Calculated properties

## Mg$_2$SrF$_6$ (P-31m), (11-20) surface, t$_{film}$ = 7.9 Å
GGA-PBEsol results
computed E$_{gap}$: 6.10 eV

## RhMo (P4/mmm), (1 1 0) surface, t$_{film}$ = 7.7 Å
HSE results
remark: doubtful: it includes the strain energy of another functional's geometry
surface formation energy: 3.13 J m-2

## V$_3$BaO$_8$ (R-3), substitutional chlorine impurity at the oxygen site (3-fold site), substituted fraction x = 1/24
HSE results
substitution energy: 1.25 eV

## AlCr$_5$ (P4/mmm), (1 0 1) surface, t$_{film}$ = 10.9 Å
GGA-PBEsol results
remark: doubtful
magnetic moment per atom: 0.38 μ_B/atom

## Zr$_3$S$_5$Se (P1), substitutional tellurium impurity at the selenium site, substituted fraction x = 1/4
TPSSh results
computed largest energy gap near the Fermi level: 1.258 eV
computed energy of the lowest unoccupied state relative to the highest occupied state: 1.258 eV

## MoTaTi$_2$Si$_4$ (Pmm2), neutral missing molybdenum atom, 32-atom supercell, referenced to the pure elements
GGA-PBEsol results
ΔE$_f$: 2.27 eV

## ScSbSe$_3$ (P2$_1$/m)
rVV10 results
m$_e$*: 0.66 mₑ

## Cu$_2$SrO$_2$ (I4$_1$/amd), substitutional platinum impurity at the copper site, substituted fraction x = 1/12
HSE results
substitution energy: 1.20 eV

## AlRu$_2$Nb (Fm-3m)
DFT-LDA results
DOS within ~0.4 eV of E$_F$: 0.128 states/eV per atom

## TiIr2In (P4/mmm), neutral N interstitial, 32-atom cell
HSE results
DOS within ~0.4 eV of E$_F$: 0.295 states/eV per atom

## GaIn$_3$NAs$_3$ (P1)
optPBE-vdW results
DOS within ~0.4 eV of E$_F$: 0.109 states/eV per atom

## CoAlIr$_4$Pt$_6$ (Amm2)
r²SCAN results
remark: not the ground state
density: 19.30 g/cm^3
mean nearest-neighbour distance: 2.691 angstrom
cell parameter a: 7.803 angstrom
unit-cell edge length b: 3.857 angstrom
c lattice constant: 11.58 angstrom
mean separation ⟨d⟩ between aluminum and its 12 closest neighbors: 2.723 angstrom

## MgSrGe (Pnma), (1 0 0) surface, t$_{film}$ = 7.8 Å
SevenNet-0+D3(BJ) (machine-learned potential) results
surface formation energy: 1.00 J m-2

## Ca$_5$Si$_2$Bi (Fmmm)
r²SCAN results
cell parameter a: 11.04 angstrom
unit-cell edge length b: 11.04 angstrom
c lattice constant: 14.96 angstrom

## Ni$_7$Co$_2$, (11-20) surface slab, ~8 Å slab cut parallel to the {211} planes of the cubic parent structure
r²SCAN results
DOS within ~0.2 eV of E$_F$: 0.934 states/eV per atom
spin polarization around the Fermi energy: -73.96 %
maximum site-projected spin moment: 2.046 μB

## NiMn$_3$ (I4/mmm), (1 0 0) surface, t$_{film}$ = 8.7 Å
r²SCAN results
remark: doubtful
DOS within ~0.2 eV of E$_F$: 1.014 states/eV per atom
spin polarization around the Fermi energy: -25.41 %
maximum site-projected spin moment: 3.682 μB

## PdLa$_3$ (Pnma), (1 0 0) surface, t$_{film}$ = 3.6 Å
rev-vdW-DF2 results
remark: doubtful: it includes the strain energy of another functional's geometry
surface formation energy: 1.11 J m-2

## AgAuMg$_2$ (P4/mmm), neutral magnesium on the gold site, 32-atom supercell, referenced to the pure elements
HSE results
remark: doubtful: it includes the strain energy of another functional's geometry
ΔE$_f$: 1.16 eV

## D03 TbMg$_3$
v2-sregTM results
magnetic moment per atom: 1.45 μ_B/atom

## Cu$_4$PtMg (F-43m), neutral missing platinum atom, supercell size: 24 atoms
GGA-PBEsol results
DOS within ~0.4 eV of E$_F$: 0.362 states/eV per atom

## germanium nitride, (0001) surface slab, thickness ~8 Å, As replacing the outermost N atoms
HSEsol results
ionization potential: 6.41 eV

## CuScBaS$_3$ (Cmcm)
SCAN+rVV10 results
computed largest energy gap near the Fermi level: 1.073 eV
computed energy of the lowest unoccupied state relative to the highest occupied state: 1.073 eV
expt.: band gap = 2.06 eV (powder, diffuse reflection spectroscopy)

## YZn2Ga2 (P4/nmm), (100) surface, 4.1 Å film
HSE12s results
computed E$_{gap}$: 0.00 eV

## Ti$_4$Pb$_2$O$_9$ClF (Cm)
HSEsol results
computed E$_{gap}$: 3.47 eV